cubic strontium titanium trioxide [Pm-3m], uniaxial strain ε = -1.2% along [110] / rigid-ion Morse (force field) / V/N: 12.0 A^3/atom [observed: unstrained SrTiO3 (Pm-3m): volume 11.85 Å³/atom (diffraction)]
TaRuIrCo [Pmmm], (100) plane strained biaxially by -0.5% / r²SCAN / V/N: 13.7 A^3/atom
willemite-II trisilicon tetranitride [I-43d] / PBEsol+D3 (remark: doubtful: it includes the strain energy of another functional's geometry) / formation energy from the elements: -1.39 eV/atom [observed: Si3N4 (P63): formation enthalpy -828 kJ/mol (powder, 298.15 K, fluorine combustion calorimetry)]
Ga4PAsSb2 [P3m1] / GGA-PBEsol / formation energy from the elements: -0.17 eV/atom
FeNbTe4 [Pm], +3% biaxial strain in the (001) plane, other dimensions held / rev-vdW-DF2 / mean nearest-neighbour (NN) spacing: 2.670 angstrom / smallest first-neighbour distance of iron: 2.494 angstrom / distance from iron to the furthest atom in its first coordination sphere: 3.192 angstrom
half-Heusler MgAuSn / DFT-LDA / V/N: 21.3 A^3/atom [observed: volume 21.95 Å³/atom (diffraction)]
LuAu3Al7 [R-3c], -1% uniaxial strain along [11-20] / GGA-PBE / density of electronic states g(E) within roughly 0.4 eV on either side of the Fermi level: 0.196 states/eV per atom / strain energy per atom: 0.722 meV per atom / uniaxial stress σ (positive in tension): -1.320 GPa
MnRuCo2Si2 [P-3m1] / GGA-PBEsol (remark: doubtful: it includes the strain energy of another functional's geometry) / formation energy from the elements: -0.51 eV/atom